Computed values

1. Sr11In7 (Fm-3m): r2SCAN meta-GGA zero point swelling 0.34 % of volume, volume at 300 K 39.91 Å³/atom, density at 300 K 4.09 g/cm³, static bulk modulus 25 GPa, bulk modulus at 0 K 25 GPa, bulk modulus at 300 K 24 GPa
2. Ti2CN (P4/mmm): r2SCAN meta-GGA zero point swelling 0.77 % of volume, volume at 300 K 9.88 Å³/atom, density at 300 K 5.11 g/cm³, static bulk modulus 281 GPa, bulk modulus at 0 K 274 GPa, bulk modulus at 300 K 271 GPa
3. Zr5Sb4 (P63/mcm): r2SCAN meta-GGA zero point swelling 0.33 % of volume, volume at 300 K 22.48 Å³/atom, density at 300 K 7.74 g/cm³, static bulk modulus 112 GPa, bulk modulus at 0 K 111 GPa, bulk modulus at 300 K 108 GPa
4. ordered TiGe0.5Si0.5 (P21/m): r2SCAN meta-GGA zero point swelling 0.56 % of volume, volume at 300 K 15.50 Å³/atom, density at 300 K 5.26 g/cm³, static bulk modulus 144 GPa, bulk modulus at 0 K 141 GPa, bulk modulus at 300 K 138 GPa
5. pyrochlore iridate Y2Ir2O7: r2SCAN meta-GGA zero point swelling 0.64 % of volume, volume at 300 K 12.05 Å³/atom, density at 300 K 8.45 g/cm³, static bulk modulus 216 GPa, bulk modulus at 0 K 211 GPa, bulk modulus at 300 K 208 GPa
6. L12 Ni3Cu: r2SCAN meta-GGA zero point swelling 0.57 % of volume, volume at 300 K 10.83 Å³/atom, density at 300 K 9.19 g/cm³, static bulk modulus 205 GPa, bulk modulus at 0 K 200 GPa, bulk modulus at 300 K 194 GPa
7. Zr5NiSb3 (P63/mcm): r2SCAN meta-GGA zero point swelling 0.33 % of volume, volume at 300 K 20.85 Å³/atom, density at 300 K 7.79 g/cm³, static bulk modulus 123 GPa, bulk modulus at 0 K 121 GPa, bulk modulus at 300 K 118 GPa
8. CdI2-type HfTe2: r2SCAN+rVV10 zero point swelling 0.29 % of volume, volume at 300 K 31.28 Å³/atom, density at 300 K 7.67 g/cm³, static bulk modulus 25 GPa, bulk modulus at 0 K 24 GPa, bulk modulus at 300 K 22 GPa
9. EuIrSi3 (I4mm): r2SCAN meta-GGA zero point swelling 0.50 % of volume, volume at 300 K 17.79 Å³/atom, density at 300 K 8.00 g/cm³, static bulk modulus 121 GPa, bulk modulus at 0 K 119 GPa, bulk modulus at 300 K 116 GPa
10. Mg8Rh4B (Fd-3m): r2SCAN meta-GGA zero point swelling 0.58 % of volume, volume at 300 K 17.45 Å³/atom, density at 300 K 4.52 g/cm³, static bulk modulus 82 GPa, bulk modulus at 0 K 80 GPa, bulk modulus at 300 K 78 GPa
11. MgNi3B2 (P6422): r2SCAN meta-GGA zero point swelling 0.84 % of volume, volume at 300 K 9.94 Å³/atom, density at 300 K 6.18 g/cm³, static bulk modulus 207 GPa, bulk modulus at 0 K 200 GPa, bulk modulus at 300 K 197 GPa
12. Zr3O (R32): r2SCAN meta-GGA zero point swelling 0.44 % of volume, volume at 300 K 18.12 Å³/atom, density at 300 K 6.64 g/cm³, static bulk modulus 140 GPa, bulk modulus at 0 K 138 GPa, bulk modulus at 300 K 136 GPa; vs measured: Zr3O (R-3c): volume = 17.83 Å³/atom (diffraction)
13. B2 FeCo (Pm-3m): r2SCAN meta-GGA zero point swelling 0.47 % of volume, volume at 300 K 11.53 Å³/atom, density at 300 K 8.26 g/cm³, static bulk modulus 200 GPa, bulk modulus at 0 K 196 GPa, bulk modulus at 300 K 193 GPa; vs measured: volume = 11.66 Å³/atom (diffraction), density = 8.23 g/cm³ (wairauite, calculated from X-ray cell), bulk modulus = 188 GPa (300 K)
14. Cr5B3 (I4/mcm): r2SCAN meta-GGA zero point swelling 0.65 % of volume, volume at 300 K 9.10 Å³/atom, density at 300 K 6.67 g/cm³, static bulk modulus 309 GPa, bulk modulus at 0 K 302 GPa, bulk modulus at 300 K 299 GPa; vs measured: volume = 9.91 Å³/atom (diffraction)
15. L10 MnIr (P4/mmm): r2SCAN meta-GGA zero point swelling 0.36 % of volume, volume at 300 K 13.68 Å³/atom, density at 300 K 15.00 g/cm³, static bulk modulus 221 GPa, bulk modulus at 0 K 217 GPa, bulk modulus at 300 K 211 GPa; vs measured: volume = 13.53 Å³/atom (diffraction)
16. L12 ScRh3: r2SCAN meta-GGA zero point swelling 0.36 % of volume, volume at 300 K 14.93 Å³/atom, density at 300 K 9.83 g/cm³, static bulk modulus 204 GPa, bulk modulus at 0 K 201 GPa, bulk modulus at 300 K 196 GPa; vs measured: volume = 14.81 Å³/atom (diffraction)
17. CrB-type ScSi (Cmcm): r2SCAN meta-GGA zero point swelling 0.59 % of volume, volume at 300 K 18.28 Å³/atom, density at 300 K 3.32 g/cm³, static bulk modulus 106 GPa, bulk modulus at 0 K 104 GPa, bulk modulus at 300 K 102 GPa; vs measured: density = 3.363 g/cm³ (X-ray)
18. B2 RhAl: r2SCAN meta-GGA zero point swelling 0.49 % of volume, volume at 300 K 13.33 Å³/atom, density at 300 K 8.09 g/cm³, static bulk modulus 214 GPa, bulk modulus at 0 K 210 GPa, bulk modulus at 300 K 206 GPa; vs measured: density = 8.1 g/cm³ (X-ray)
19. Y3Al2 (P42/mnm): r2SCAN meta-GGA zero point swelling 0.42 % of volume, volume at 300 K 26.36 Å³/atom, density at 300 K 4.04 g/cm³, static bulk modulus 61 GPa, bulk modulus at 0 K 60 GPa, bulk modulus at 300 K 59 GPa; vs measured: Y3Al2 (phase not stated): density = 4.101 g/cm³ (X-ray density)
20. Heusler Ni2ZrIn (Fm-3m): r2SCAN meta-GGA zero point swelling 0.39 % of volume, volume at 300 K 15.58 Å³/atom, density at 300 K 8.62 g/cm³, static bulk modulus 153 GPa, bulk modulus at 0 K 151 GPa, bulk modulus at 300 K 146 GPa
21. hcp Ti: r2SCAN meta-GGA zero point swelling 0.34 % of volume, volume at 300 K 17.44 Å³/atom, density at 300 K 4.56 g/cm³, static bulk modulus 117 GPa, bulk modulus at 0 K 116 GPa, bulk modulus at 300 K 114 GPa; vs measured: volume = 17.66 Å³/atom (diffraction), density = 4.51 g/cm³ (α, hcp, 293 K), bulk modulus = 105.1 GPa (α (hcp))
22. LaPtGe (I41md): r2SCAN meta-GGA zero point swelling 0.26 % of volume, volume at 300 K 23.27 Å³/atom, density at 300 K 9.67 g/cm³, static bulk modulus 107 GPa, bulk modulus at 0 K 106 GPa, bulk modulus at 300 K 103 GPa; vs measured: bulk modulus = 144 GPa (tetragonal, non-centrosymmetric ordered alpha-ThSi2 type, 300 K, high-pressure synchrotron powder XRD)
23. tetragonal YC2 (I4/mmm): r2SCAN meta-GGA zero point swelling 0.73 % of volume, volume at 300 K 14.11 Å³/atom, density at 300 K 4.43 g/cm³, static bulk modulus 114 GPa, bulk modulus at 0 K 110 GPa, bulk modulus at 300 K 108 GPa; vs measured: volume = 13.95 Å³/atom (diffraction), density = 4.53 g/cm³ (tetragonal, theoretical)
24. ordered Zr0.5Ti0.5N (R-3m): r2SCAN meta-GGA zero point swelling 0.67 % of volume, volume at 300 K 10.90 Å³/atom, density at 300 K 6.37 g/cm³, static bulk modulus 268 GPa, bulk modulus at 0 K 262 GPa, bulk modulus at 300 K 258 GPa
25. Cr (Im-3m): r2SCAN meta-GGA zero point swelling 0.71 % of volume, volume at 300 K 13.16 Å³/atom, density at 300 K 6.56 g/cm³, static bulk modulus 105 GPa, bulk modulus at 0 K 102 GPa, bulk modulus at 300 K 99 GPa; vs measured: volume = 11.99 Å³/atom (diffraction), density = 7140 kg/m³ (bcc), bulk modulus = 162 GPa (bcc, 298 K, from elastic constants)
26. Al: r2SCAN meta-GGA zero point swelling 0.91 % of volume, volume at 300 K 16.21 Å³/atom, density at 300 K 2.76 g/cm³, static bulk modulus 92 GPa, bulk modulus at 0 K 89 GPa, bulk modulus at 300 K 86 GPa; vs measured: volume = 16.41 Å³/atom (diffraction), density = 2.7 g/cm³ (cast), bulk modulus = 70 GPa
27. Ti4ON3 (Pm-3m): r2SCAN meta-GGA zero point swelling 0.78 % of volume, volume at 300 K 9.63 Å³/atom, density at 300 K 5.38 g/cm³, static bulk modulus 281 GPa, bulk modulus at 0 K 274 GPa, bulk modulus at 300 K 270 GPa
28. Sc8Te (P-62m): r2SCAN meta-GGA zero point swelling 0.41 % of volume, volume at 300 K 24.72 Å³/atom, density at 300 K 3.64 g/cm³, static bulk modulus 60 GPa, bulk modulus at 0 K 59 GPa, bulk modulus at 300 K 58 GPa
29. V3S4 (P63/m): r2SCAN meta-GGA zero point swelling 0.73 % of volume, volume at 300 K 18.66 Å³/atom, density at 300 K 3.57 g/cm³, static bulk modulus 57 GPa, bulk modulus at 0 K 56 GPa, bulk modulus at 300 K 55 GPa; vs measured: volume = 16.91 Å³/atom (170 K, diffraction)
30. Ta3AlC2 (P63/mmc): r2SCAN meta-GGA zero point swelling 0.48 % of volume, volume at 300 K 13.31 Å³/atom, density at 300 K 12.35 g/cm³, static bulk modulus 236 GPa, bulk modulus at 0 K 232 GPa, bulk modulus at 300 K 229 GPa; vs measured: volume = 13.32 Å³/atom (293 K, diffraction), density = 12.2 g/cm³ (theoretical density from lattice parameters)
31. Ti5B6 (Cmmm): r2SCAN meta-GGA zero point swelling 0.80 % of volume, volume at 300 K 10.11 Å³/atom, density at 300 K 4.54 g/cm³, static bulk modulus 224 GPa, bulk modulus at 0 K 218 GPa, bulk modulus at 300 K 216 GPa
32. stannite Cu2ZnGeSe4 (I-42m): r2SCAN meta-GGA zero point swelling 0.47 % of volume, volume at 300 K 22.00 Å³/atom, density at 300 K 5.48 g/cm³, static bulk modulus 68 GPa, bulk modulus at 0 K 67 GPa, bulk modulus at 300 K 65 GPa; vs measured: volume = 21.73 Å³/atom (diffraction), density = 5.48 g/cm³ (stannite, pycnometry)